Tb5Br8 (C2/m): calculated and measured properties

### Volume
| source | value | notes |
|---|---|---|
| r²SCAN+rVV10 | 30.33 Å³/atom | calculated |
| expt. | 30.01 Å³/atom | diffraction |